Computed values

Crystal; Space group; Case; measured; Method; V/N [A^3/atom]
MgSnF6 (magnesium hexafluorostannate); P312; -; -; PET-MAD-S 1.6 (machine-learned potential); 12.4
Na2HgSnCl6; R3; -; -; vdW-DF2; 28.2
La2Pd2ZnHgGa4; C222; -; -; r2SCAN+SOC; 20.2
Hf5TiS6; P-62m; -1% biaxial strain in the (0001) plane; -; DFT-LDA; 15.8
Sc3Zr3Ru3CuPt2; Imm2; -; -; N12; 17.0
MgPt2In; I4/mmm; -; -; DFT (PBEsol); 16.3
L10 VPt; -; +2% biaxial strain in the (001) plane; unstrained VPt (P4/mmm): volume 14.08 Å³/atom (diffraction); WC; 14.2
Cu3O; P6322; -; -; r2SCAN meta-GGA; 11.2
TaWSe3Te; P3m1; -; -; r2SCAN+D3(BJ)-ATM; 22.8
alpha-mercuric sulfide; -; +1.6% biaxial strain in the (11-20) plane; unstrained HgS (P3221): volume 23.55 Å³/atom (diffraction); DFT-LDA; 22.4
AlGaV2O8; Cm; -; -; r2SCAN-L; 11.0
CaPd2Sn; P4/mmm; -; -; DFT-LDA; 18.0
chalcopyrite CuBSe2; I-42d; -; -; HSE06 hybrid DFT; 17.0
Sc2AlN3; C2/m; -; -; BEEF-vdW; 10.6
SrPdP; I41md; -1.5% uniaxial strain along [100]; -; MACE-MPA-0 (machine-learned potential); 21.9
TaTiW2; P2/m; -; -; SG4; 16.2